Calculations on the (110) surface of In2Se2S (I41md) with r²SCAN (remark: on (110), next to In and Se) yield a barrier to splitting gaseous H2 in r2SCAN of 0.968 eV, an energy of H2's fragments side by side in r2SCAN of 0.15 eV and a transition-state energy for splitting H2 in r2SCAN of 0.97 eV.
With the study of adsorption in HSE06+D4 (starting from r²SCAN's structures), we obtain for the (130) surface of YTi4N6 (Cmcm) (remark: at this coverage) an adsorption energy of H by HSE06+D4 of -0.64 eV.
With r²SCAN, we obtain for yttrium gallium oxide (Y4Ga2O9) (P21/c, No. 14) a depth of the self-trapped hole's level of 2.24 eV and a hole self-trapping energy of 0.834 eV.
Calculations on ordered Ba0.5Sr0.5O2 (C2/m, No. 12) with r²SCAN yield a density of 4.98 g/cm³ and an energy above competing phases of 40 meV/atom.
Calculations on Al2SiTe(102) surface (I-42d, No. 122) with r²SCAN+rVV10 yield a surface energy of 0.9 J/m².
With r²SCAN, we obtain for CuB2O4 (I-42d) an energy of formation of -2.1 eV per atom.
With r²SCAN+rVV10, we obtain for Fe3Co3Si2 (R3m) a largest atomic moment of 2.96 μB, a magnetisation of 1.49 T, a size of the spin polarisation at Fermi level of 100 % and a lead of parallel spins over the best other order of 89 meV per magnetic atom. As measured, Fe1.5Co1.5Si (alloy, Fm-3m) has a saturation moment per atom of 1.405 μB (1.8 K, SQUID magnetometry).
Calculations on the (010) surface of lead manganese zirconium oxide (Pb16MnZr15O48) (P1, No. 1) with r²SCAN (remark: may be polar) yield a surface energy of 1.0 J/m².
Calculations on the (001) surface of hafnium nitride (Hf4N5) (I4/m, No. 87) with PET-MAD, on structures that it relaxed and DFT didn't (remark: on (001), O next to Hf, H to N) yield an energy of H2O's fragments side by side by a learned potential, which relaxed the structures of -1.40 eV.
With r²SCAN, we obtain for intermetallic BaZnGa3(100) surface (I4mm, No. 107) a work function of 3.5 eV.
Calculations on chromium cobalt boride (Cr9CoB6) (I4/m, No. 87) with PBEsol yield a volume of 9 Å³ per atom.
Calculations on CsTi2OTe2 (P4/mmm, No. 123) with r²SCAN+rVV10 yield a volume of 25 Å³ per atom.
With r²SCAN, we obtain for Sr2GeS4 (Ama2, No. 40) a net moment of 0.0 μB per atom.
With the study of adsorption in BEEF-vdW (on RPBE's structures), we obtain for D022 tantalum trialuminide(112) surface a spread of the adsorption energy of O over BEEF-vdW's ensemble of 0.31 eV.
Calculations on Sc4AuGa3 (P4/mmm) with r²SCAN+rVV10 yield a bulk modulus of 93 GPa.
Calculations on intermetallic GdHfRh2(001) surface (P4/mmm, No. 123) with r²SCAN yield a surface energy of 1.3 J/m².
Calculations on interstitial Be in Zn3TeSe2 (Cc, No. 9) with r²SCAN+rVV10, against HSE06's band edges yield a defect's donor level, below the conduction-band bottom of 0.62 eV and a defect's deepest level, from the nearer band edge of 0.62 eV.
With r²SCAN, we obtain for rocksalt scandium phosphide (Fm-3m, No. 225) a phonon-limited resistivity at 300 K along the best direction in r2SCAN of 15.92 μΩ cm, a ratio of the highest to the lowest resistivity by direction in r2SCAN of 1.00, a phonon-limited resistivity at 77 K by Ziman's formula in r2SCAN of 0.88 μΩ cm, a rise of the phonon-limited resistivity with temperature at 300 K in r2SCAN of 0.434 % per K, a Drude lifetime of the electrons at 300 K in r2SCAN of 42.2 fs and a plasma energy in r2SCAN of 2.70 eV.
With r²SCAN+rVV10, we obtain for the (11-22) surface of palladium tin telluride (Pd2SnTe) (P-6m2, No. 187) a work function of 4.6 eV.
Calculations on the (130) surface of barium lutetium copper sulfide (BaLuCuS3) (Cmcm, No. 63) with r²SCAN yield an ionization potential of 4.0 eV.
With HSE06, we obtain for Nd2GeP (Cmcm, No. 63) a density of 6.38 g/cm³ and an energy above competing phases of -4 meV/atom.
Calculations on the (10-10) surface of zirconium indium silicide (Zr5In3Si) (P63/mcm, No. 193) with r²SCAN+rVV10 yield a surface energy of 1.7 J/m².
Calculations on vanadium iron germanide (VFe6Ge) (P4/mmm, No. 123) with r²SCAN yield an energy of the cheapest swap of two unlike atoms of -0.23 eV.
With r²SCAN, we obtain for ordered W0.5Mo0.5(001) surface (Cmmm, No. 65) a surface energy of 3.3 J/m².